FeAu4 [R-3m] by PBE → magnetization M 0.60 Bohr magnetons per atom [experimental value: FeAu4 (alloy, Fm-3m): saturation moment per atom 0.52 μB (saturation magnetisation at 5 K)]
Au3Cu3Sn5Bi [P3m1, trigonal], biaxially strained by +1.6% in the (0001) plane by PBEsol → density of states N(E) averaged over approximately E_F ± 0.4 eV 0.369 states/eV per atom, strain energy E_s 4.905 meV atom⁻¹, average in-plane normal stress (+ tensile, − compressive) 2.449 GPa